- tetragonal Au2Ac [I4/mmm]: r²SCAN net spin moment 0.00 μB/atom
- tetragonal BaCsSb [P4/nmm]: DD-r²SCANH with spin-orbit coupling calculated energy gap 2.09 eV
- half-Heusler RhZrSb: r²SCAN net spin moment 0.00 μB/atom
- tetragonal Pd2LaAs2 [P4/mmm]: r²SCAN ΔH_f -0.94 eV atom⁻¹
- Pb3Bi2Ge3O12 [P63/m]: r²SCAN ΔH_f -1.55 eV atom⁻¹
- orthorhombic VNa3O4 [Pmn21]: r²SCAN volume per atom 14.7 A^3/atom
- tetragonal Fe5VSi2 [P4/mmm]: r²SCAN volume per atom 11.1 A^3/atom
- monoclinic Hg2AsCl2 [C2/m]: r²SCAN+rVV10 volume per atom 25.3 A^3/atom
- orthorhombic BeLi4O3 [C2221]: PBE ΔH_f -1.93 eV atom⁻¹
- GaH3 [P21/c]: r²SCAN+D4 ΔH_f 0.16 eV atom⁻¹
- tetragonal SiAs2 [P-42m]: r²SCAN+rVV10 ΔH_f 0.03 eV atom⁻¹; vs experiment: SiAs2 (Pbam): formation enthalpy -11.1 kJ/mol (298 K, direct synthesis drop calorimetry)
- orthorhombic Ga2ZnCu2S5 [C222]: HSE06 calculated energy gap 1.97 eV